First-principles data

Crystal	Symmetry	Theory	Volume [Å³ per atom]	measured
Ac2RuGa	No. 38	r²SCAN+rVV10	28	-
Ca2Pt3Ga	No. 166	r2SCAN meta-GGA	18	-
RbCdBr3 (rubidium cadmium bromide)	No. 62	r²SCAN+rVV10	31	-
Cs2Zn3S4	No. 72	DFT (PBEsol)	25	-
Cu2ZnGeO4	No. 13	HSE06+D3	11	-
Na3WO4Br	No. 186	r2SCAN meta-GGA	21	-
Th2Ni2In	P4/mbm	r²SCAN+rVV10	21	-
CaCeBi2O6	No. 2	r2SCAN meta-GGA	15	-
CaBe2Ge2-type PrNi2As2	-	r2SCAN meta-GGA	17	-
ErNi2Si2	No. 129	r2SCAN meta-GGA	14	ErNi2Si2 (I4/mmm): volume 14.84 Å³/atom (295 K, diffraction)
MgSeO4	I41/a	r2SCAN meta-GGA	11	-
LaCoGe3	I4mm	r2SCAN meta-GGA	19	volume 18.67 Å³/atom (diffraction)